DFT results

Formula & Space group & Case & Method & Remark & Result & experiment \\
\hline
AsCuLi₂S₄ & #121 & Cl-on-S substitution, sublattice concentration 1/20 & DFT-HSE06 & - & calculated width of the largest electronic gap close to EF 0.925 eV; calculated occupied-unoccupied gap 0.925 eV; net magnetic moment of the simulation cell (spin only) 1 μB; largest single-site spin moment (m_max) 0.189 μB & - \\
GaAl2PAs2 & P3m1 & S substituting for P (next to 1 Al and 3 Ga), 1 in 8 & WC & doubtful & calculated width of the largest electronic gap close to EF 0.490 eV & - \\
Zn₃Ga₂Se₆ (zinc gallium selenide) & #146 & - & DSH & - & calculated width of the largest electronic gap close to EF 2.782 eV; calculated occupied-unoccupied gap 2.782 eV & - \\
Al6P3As2Sb & Pm & - & DFT-r2SCAN & - & calculated width of the largest electronic gap close to EF 0.914 eV; calculated occupied-unoccupied gap 0.914 eV & - \\
Ca₃Al₂P₄ (calcium aluminum phosphide) & #15 & Se-on-P substitution (6-fold site), sublattice concentration 1/16 & DFT-HSE06 & - & calculated width of the largest electronic gap close to EF 1.873 eV; calculated occupied-unoccupied gap 0.000 eV & - \\
Na₂MoO₄ (sodium molybdenum oxide) & #70 & neutral vacant Mo site, 28-site supercell & DFT-HSE06 & - & calculated width of the largest electronic gap close to EF 4.687 eV; calculated occupied-unoccupied gap 4.687 eV & undoped Na2MoO4 (Fd-3m): optical gap 4.57 eV (absorption edge from [F(R)hv]^2 plot, UV-Vis diffuse reflectance) \\
SrCu2GeS4 & P3221 & neutral S vacancy (site 2 of 2), 24-atom cell & DD-RSH-CAM & - & calculated width of the largest electronic gap close to EF 2.952 eV; calculated occupied-unoccupied gap 2.952 eV & undoped SrCu2GeS4 (trigonal): band gap 2.8 eV \\
ZrTiS₄ (zirconium titanium sulfide) & - & Hf-on-Zr substitution in a sheet, sublattice concentration 1/6 & HSE12s & - & calculated width of the largest electronic gap close to EF 1.382 eV; calculated occupied-unoccupied gap 1.382 eV & - \\
AuF₆Sb & #2 & Cl-on-F substitution (site 2 of 3), sublattice concentration 1/24 & DFT (LDA) & - & calculated width of the largest electronic gap close to EF 1.491 eV; calculated occupied-unoccupied gap 1.491 eV & - \\
wolframite-type NbO₄Sc & #13 & Re-on-Nb substitution, 25% Re-doped & DFT-HSE06 & - & calculated width of the largest electronic gap close to EF 2.057 eV; calculated occupied-unoccupied gap 1.741 eV; net magnetic moment of the simulation cell (spin only) 2 μB & undoped NbO4Sc (monoclinic wolframite-type, P2/c): band gap 4.8 eV (powder, UV-vis diffuse reflectance) \\
KAuS₃ (potassium gold sulfide) & #15 & - & MS1 & - & calculated width of the largest electronic gap close to EF 2.325 eV; calculated occupied-unoccupied gap 2.325 eV & - \\
Ag₂HgS₂SnTe₂ & #5 & P-on-S substitution, sublattice concentration 1/8 & DFT-HSE06 & - & calculated width of the largest electronic gap close to EF 0.270 eV; calculated occupied-unoccupied gap 0.000 eV & - \\